When O'3-sodium nickelate is calculated with PBE+D3, the elastic modulus C33 is 195 GPa, the elastic modulus C44 is 67.6 GPa and the elastic modulus C66 is 79.5 GPa.
We ran DFT-LDA on bcc tantalum metal and found that its elastic modulus C33 is 303 GPa, its elastic modulus C44 is 72.7 GPa and its elastic modulus C66 is 72.7 GPa. In the lab, it shows a C44 of 82.5 GPa (single crystal).
We ran HSEsol on B20 iron monosilicide and found that its elastic modulus C33 is 339 GPa, its elastic modulus C44 is 144 GPa and its elastic modulus C66 is 144 GPa. When FeSi (P213) is measured, the C44 is 125.2 GPa (single crystal, 300 K).
When L12 trinickel aluminide is calculated with r2SCAN+D3, the elastic modulus C33 is 287 GPa, the elastic modulus C44 is 162 GPa and the elastic modulus C66 is 162 GPa. In experiments on it, the C44 is 125 GPa (quoted from Yoo).
When strontianite (strontium carbonate) in Pnma, #62 is calculated with optB88-vdW, the elastic modulus C33 is 105 GPa, the elastic modulus C44 is 37.2 GPa and the elastic modulus C66 is 27.0 GPa.
We ran optB86b-vdW on CoPt₃ in Pm3̄m, #221 and found that its elastic modulus C33 is 320 GPa, its elastic modulus C44 is 122 GPa and its elastic modulus C66 is 122 GPa. Measurements on it find a C44 of 102 GPa (L12 ordered (Cu3Au type), single crystal, 300 K, inelastic neutron scattering).
When tistarite (titanium sesquioxide) is calculated with BEEF-vdW, the elastic modulus C33 is 292 GPa, the elastic modulus C44 is 93.7 GPa and the elastic modulus C66 is 88.8 GPa.
When orthorhombic beryllium silicon nitride is calculated with vdW-DF2, the elastic modulus C33 is 494 GPa, the elastic modulus C44 is 159 GPa and the elastic modulus C66 is 186 GPa.
We ran DFT (PBE) on scheelite-type barium molybdate(VI) in I4₁/a, #88 and found that its elastic modulus C33 is 77.1 GPa, its elastic modulus C44 is 25.0 GPa and its elastic modulus C66 is 27.6 GPa.
When manganese bismuth telluride in R3̄m, #166 is calculated with AM05, the elastic modulus C33 is 17.2 GPa, the elastic modulus C44 is 13.1 GPa and the elastic modulus C66 is 21.0 GPa.
When chalcopyrite CdSnAs2 in I-42d is calculated with vdW-DF3-opt2, the elastic modulus C33 is 68.6 GPa, the elastic modulus C44 is 31.1 GPa and the elastic modulus C66 is 30.6 GPa.
When PbFeO(BO₃) in Pnma, #62 is calculated with hybrid DFT (HSE06), the elastic modulus C33 is 106 GPa, the elastic modulus C44 is 66.3 GPa and the elastic modulus C66 is 49.5 GPa.